Calculations on a Sb atom occupying a Si lattice site ($\mathrm{Sb_{Si}}$) (site 1 of 4) in trigonal SnSi$_{4}$C$_{5}$ (P3m1, No. 156) (1 in 16) with PBE+D3 (remark: doubtful: it includes the strain energy of another functional's geometry) yield a substitution energy of 4.2 eV.
Calculations on the (0001) surface of beta-Ge3N4 (P63/m) (4.7 Å film) with HSE06 yield a calculated smallest direct gap of 1.314 eV.
With HSEsol, we obtain for trigonal GaAl$_{2}$As$_{3}$ (P3m1, No. 156) a calculated maximum bandgap in the neighbourhood of the Fermi energy of 1.952 eV and a calculated E$_{LUMO}$ − E$_{HOMO}$ of 1.952 eV.
With rSCAN, we obtain for GaP(110) surface (13.5 Å film) an ionization energy of 5.6 eV. Experiment gives it an ionisation energy of 6.01 eV ((110) face).